Computed values

Crystal; Space group; Case; Theory; Remark; Calculated bandgap [eV]; experiment
trigonal Co2AgAl; P3m1, trigonal; +2% axial strain along [1-100] at fixed cross-section; PBEsol; -; 0.00; -
tetragonal tantalum monoarsenide; I4_1md, tetragonal; -; HISS; -; 0.00; -
CdZn3Te4; Pmm2; -; PBEsol; -; 1.00; -
monoclinic Hg4SiGe3Se4; Cm, monoclinic; -; PBEsol; -; 0.00; -
monoclinic CaPbS2; C2/m, monoclinic; -; MS1; -; 2.24; -
orthorhombic CoBiS; Pmn2_1, orthorhombic; (010) biaxial strain, ε = +0.75%; HSE06; doubtful; 0.31; -
tetragonal In2Al2P3As; P-4m2, tetragonal; +3% [110] uniaxial strain; DD-r2SCANH; -; 2.03; -
orthorhombic chromium monocarbide; Cmcm, orthorhombic; using the CrB cell parameters; PBEsol; -; 0.00; -
trigonal CaAs2O6; P-31m, trigonal; -; PBEsol; -; 3.54; -
orthorhombic silicon dioxide; Pna2_1, orthorhombic; -; HSEsol; -; 7.56; SiO2 (phase not stated): band gap 9.0 eV (300 K)
RbB3S5; P1; on the lattice of KB3S5; LDA; -; 2.33; -
1T-TaSe2; P-3m1; +1.6% uniaxial strain along [11-20]; LDA (VWN); -; 0.00; unstrained TaSe2 (P63/mmc): band gap 0 eV (a metal, no gap)
tetragonal CdZn2STe2; I-4m2, tetragonal; -3% [001] uniaxial strain; HSE06; -; 1.81; -
orthorhombic Mn2GeSe4; Cmmm, orthorhombic; using the Mn2SnSe4 cell parameters; r2SCAN+rVV10; -; 0.00; -
ZrSiO4; I41/a; on the lattice of ZrGeO4; HISS; -; 6.58; unstrained ZrSiO4 (body-centred tetragonal, I41/amd): band gap 6.5 eV (approximate experimental value)
monoclinic ordered La2Se2.5S0.5; Pm, monoclinic; -; AM05; -; 0.88; -
trigonal Cs2InScS4; P-3m1, trigonal; -; LDA; -; 1.68; -
Ti4NbCo; P4/mmm; +2.25% shear strain between [001] and [100]; HSEsol; -; 0.00; -
antiperovskite Co3MgC; -; -; r2SCAN; doubtful: the cell isn't fully relaxed; 0.00; -
orthorhombic germanium(II) fluoride; P2_12_12_1, orthorhombic; -; HISS; -; 5.79; -
MgZn3O4; I-42m; -; evGW@r2SCAN; -; 4.15; MgZn3O4 (alloy, P63mc): band gap 3.83 eV (film, optical absorption)
monoclinic MgGeP2O8; C2/m, monoclinic; -2% [001] uniaxial strain; HSE06; -; 5.48; -
orthorhombic Y2RhAgAl4; Amm2, orthorhombic; -; LDA; -; 0.00; -
trigonal Ta2Nb2CN; P3m1, trigonal; -; PBEsol; -; 0.00; -